Calculated properties

compound; symmetry; system; experimental value; theory; remark; result
Ga₂YN₃; #71; -; -; r²SCAN; -; electron effective mass 0.14 electron masses
cubic PdSe₂; -; -; -; GGA-PBE; -; density of states within about 0.4 eV of the Fermi level 0.563 states/eV per atom
cubic RbCaBr₃; -; -; -; GGA-PBEsol; -; formation energy -2.07 eV per atom
2H delafossite CuInO₂; -; uniaxially strained by +3% along [0001]; -; GGA-PBE; -; lowest optical phonon at the zone centre (negative if imaginary) 44.09 cm⁻¹
rock-salt HfN; #225; 6 GPa; HfN (Fm-3m) at ambient pressure: volume = 11.53 Å³/atom (diffraction); GGA-PBE; -; volume 11.4 Å³ per atom
TaNb4VN6; P-6; -; -; r²SCAN; -; volume 11.1 Å³ per atom
tetragonal rutile SnO₂; -; biaxial ε∥ = -0.75%, (110) plane; unstrained SnO2 (P42/mnm): volume = 11.91 Å³/atom (diffraction); r²SCAN; -; volume 12.0 Å³ per atom
CoNi₂Cu₄; #44; uniaxially strained by +0.75% along [010]; -; GGA-PBE; -; "longest distance from Co to its first shell of neighbours 2.572 Å; mean transverse strain -0.283 %"
AlB₅N₆; #38; -; -; GFN1-xTB (tight binding); doubtful: it relaxed to a cell whose proportions differ from the given one's by over 8%; hole mass (harmonic mean over directions) 1.803 m_e
La₂CuS₄; #139; -; La2CuS4 (P21/c): volume = 21.90 Å³/atom (diffraction); GGA-PBEsol; -; volume 21.0 Å³ per atom
CdCrSe2; R3m; -; -; r²SCAN; -; "density of states within about 0.2 eV of the Fermi level 0.497 states/eV per atom; mean Fermi velocity 3.155 10⁵ m/s; spin polarisation near the Fermi level 100 %; largest spin moment on one atom 3.735 μB"
Pb3HfZrTiO9; P3m1; +2% biaxial strain in the (0001) plane; -; r²SCAN; doubtful; electron effective mass 0.76 electron masses
TaTi2VSi4; Pmmm; -; -; GGA-PBE; -; density of states within about 0.2 eV of the Fermi level 0.544 states/eV per atom
GaAl₂BN₄; #156; -; -; GGA-PBEsol; -; lowest optical phonon at the zone centre (negative if imaginary) 132.3 cm⁻¹
hcp Ti; -; (0001)-plane biaxial strain: +2.4%, cell clamped out of plane; -; GGA-PBEsol; -; "mean distance to the nearest neighbour 2.859 Å; shortest distance from Ti to its first shell of neighbours 2.859 Å; longest distance from Ti to its first shell of neighbours 2.966 Å"
Sr2TiSnO6; I4/m; at 8 GPa; -; GGA-PBE; -; static dielectric constant 26.6
GeSi₂; #156; uniaxial [0001] strain of +2%, laterally clamped; -; GW (G₀W₀@PBE); -; calculated band gap 0.94 eV
CoNi₂Cu₃Sn₂; #6; uniaxially strained by -1.5% along [100]; -; GGA-PBEsol; -; "density of states within about 0.2 eV of the Fermi level 0.604 states/eV per atom; energy relative to the unstrained cell 1.262 meV/atom; uniaxial stress, positive in tension -1.924 GPa"
TaGe; #225; in the HfGe lattice; -; GGA-PBEsol; doubtful; mean Fermi velocity 5.609 10⁵ m/s
GaIn₂N₃; #156; in the GaY₂N₃ lattice; -; GGA-PBEsol; -; "mean distance to the nearest neighbour 2.116 Å; mean distance from the In site to its 4 nearest neighbours 2.207 Å"
Ti₂W₅; #69; uniaxial [001] strain of +1.5%, laterally clamped; -; EAM (force field); -; "energy relative to the unstrained cell 4.163 meV/atom; uniaxial stress, positive in tension 5.357 GPa"
Pb₂SnTiO₆; #160; -; -; GGA-PBE; -; "lattice constant a 5.742 Å; lattice constant c 14.20 Å; density 8.316 g/cm³; mean distance to the nearest neighbour 2.088 Å"
cubic BaZrO₃; #221; biaxial ε∥ = +1.5%, (001) plane; unstrained BaZrO3 (Pm-3m): volume = 14.73 Å³/atom (diffraction); AM05; -; volume 15.1 Å³ per atom
SrPbNb₂O₆; #123; -; -; MACE-MPA-0 (machine-learned potential); -; formation energy -2.50 eV per atom